Computed values

titanium nitride (TiN) (space group P63/mmc), started as NiAs type | MEAM (force field) | V/N 9.9 Å3/atom [measured: TiN (Fm-3m): volume 9.49 Å³/atom (diffraction)]